crystal  symmetry  lab value  theory  remark  magnetic moment per atom [μ_B/atom]
VCl$_3$  R-3  -  MS2  -  0.50
Co2VGa  Fm-3m  saturation moment per atom 0.48 μB  r2SCAN+D4  -  0.50
filled skutterudite Fe$_4$CeP$_{12}$  Im-3  -  optB86b-vdW  -  0.00
Heusler AlVMn$_2$  -  saturation moment per atom 0.455 μB (L2_1)  r²SCAN  -  1.04
MnP-type IrSi  Pnma  -  GGA-PBE  -  0.00
Ti$_4$CdCu$_3$O$_{12}$  Im-3  -  RPBE  in its own antiferromagnetic order  0.00
Mn$_2$BaAs$_2$  I4/mmm  -  rev-vdW-DF2  in its own antiferromagnetic order  0.00
Ru$_4$PrP$_{12}$  Im-3  -  vdW-DF2  4f moments left out  0.00